Simulation summary

Within PBEsol, InN (+3% (0001) biaxial strain, out-of-plane dimension fixed) (remark: without LO-TO splitting) is found to have a highest Γ-point phonon frequency of 519 cm-1. In the lab, InN (F-43m) shows a highest zone-centre phonon of 457 cm⁻¹ (film, Raman scattering). GeSn2N4 (Pm) was studied in PET-OMat-S (machine-learned potential) (remark: without LO-TO splitting), where its highest Γ-point phonon frequency equals 800 cm-1.